| Compound | Symmetry | System | Theory | Remark | Result | experiment |
|---|---|---|---|---|---|---|
| tetragonal CdCr$_4$O$_9$ | P4/n | - | r2SCAN meta-GGA | - | maximum local spin moment 2.150 Bohr magnetons | - |
| rhombohedral AlB$_4$Sb$_5$ | R3m | - | DFT (PBEsol) | - | density of states within about 0.2 eV of the Fermi energy 0.112 states/eV per atom | - |
| NaBiTi2O6 | C2/m | - | DFT (PBE) | - | E$_f$ -2.41 eV atom⁻¹ | - |
| hexagonal ZrN | P6$_3$/mmc | - | DFT (PBE) | - | cell volume per atom 12.6 Å³ per atom | ZrN (Fm-3m): volume 11.99 Å³/atom (diffraction) |
| monoclinic CdMnSe$_2$ | Pm | - | PBE0 | - | maximum local spin moment 4.481 Bohr magnetons | - |
| orthorhombic ordered W$_{0.5}$Mo$_{0.5}$ | Cmme | - | vdW-DF-cx | without LO-TO splitting | highest-frequency Γ mode without LO–TO splitting 260 1/cm | - |
| tetragonal Ca$_4$Sc$_2$Mn$_2$O$_{11}$ | P4/mmm | in the Ca$_4$Al$_2$Mn$_2$O$_{11}$ lattice | DFT (PBE) | - | net magnetic moment μ 0.32 μB/atom | - |
| rhombohedral ordered Hf$_{0.4}$Zr$_{0.6}$O$_2$ | R$\bar{3}$m | biaxial ε$_∥$ = +1.5%, (11$\bar{2}$0) plane | DFT (PBE) | - | average electron effective mass 0.92 m_e | - |
| rhombohedral SbAlP$_2$ | R3m | - | PET-MAD-S 1.6 (machine-learned potential) | - | E$_f$ -0.15 eV atom⁻¹ | - |
| orthorhombic WIrO$_4$ | Pmmm | uniaxially strained by +0.5% along [100] | MACE-MPA-0 (machine-learned potential) | doubtful: it relaxed to a cell whose proportions differ from the given one's by over 8% | strain-induced change in total energy 0.268 meV per atom; uniaxial tensile stress (negative in compression) 1.481 GPa | - |
| In5ScN6 | R3 | - | rSCAN | - | calculated band-gap energy 0.92 eV | - |
| rutile-type CaBr$_2$ | - | uniaxially strained by -1% along [110] | DFT (PBE) | - | average electron effective mass 0.75 m_e | - |
| orthorhombic HfPbO$_4$ | Cmmm | - | MACE-MPA-0 (machine-learned potential) | - | E$_f$ -2.32 eV atom⁻¹ | - |
| B2 RbCl | - | biaxial ε$_∥$ = +1%, (110) plane | PET-OMat-S (machine-learned potential) | - | strain-induced change in total energy 0.554 meV per atom; average of the two in-plane principal stresses (tension taken as positive) 0.269 GPa | - |
| hexagonal InI | P6$_3$/mmc | - | r2SCAN meta-GGA | - | cell volume per atom 53.1 Å³ per atom | InI (Cmcm): volume 37.20 Å³/atom (diffraction) |
| rhombohedral BaHgF$_2$Cl$_2$ | R$\bar{3}$m | - | DFT (PBEsol) | - | E$_f$ -1.92 eV atom⁻¹ | - |
| Cu2Co3Ni3 | P4mm | - | SevenNet-l3i5 (machine-learned potential) | - | softest optical mode frequency at q = 0 (negative if unstable) 139.5 1/cm | - |
| orthorhombic Pb$_4$Ni$_2$W$_2$O$_{13}$ | Imm2 | - | PBE+U | - | cell volume per atom 13.8 Å³ per atom | - |
| monoclinic ordered Ga$_{0.875}$Al$_{0.125}$As | Cm | biaxial ε$_∥$ = -1%, (100) plane | PET-OMAD-S (machine-learned potential) | - | cell volume per atom 22.4 Å³ per atom | - |
| trigonal CoPt$_2$Ni$_2$Si$_4$ | P3m1 | - | DFT (PBE) | - | lattice parameter along the a axis 3.941 Å; c 9.623 Å; calculated density 8.709 g/cc; ⟨d$_{NN}$⟩ 2.310 Å | - |
| trigonal ordered Cd$_{0.5}$Zn$_{0.5}$S | P3m1 | uniaxially strained by +1.5% along [1$\bar{1}$00] | DFT (PBE) | - | mean transverse strain ε$_{trans}$ -0.462 % | - |
| monoclinic HfO$_2$ | P2$_1$/c | biaxial ε$_∥$ = -0.5%, (010) plane | DFT-LDA | doubtful | direction-averaged hole mass m$_h$ (harmonic mean) 2.721 m_e | - |
| trigonal ordered MoS$_{1.5}$Te$_{0.5}$ | P3m1 | - | r2SCAN+rVV10 | - | cell volume per atom 19.7 Å³ per atom | - |
| rhombohedral ordered AlTe$_{0.5}$Se$_{0.5}$ | R3m | - | PET-OMAD-S+D3(BJ) (machine-learned potential) | - | bulk elastic modulus 34 GPa | - |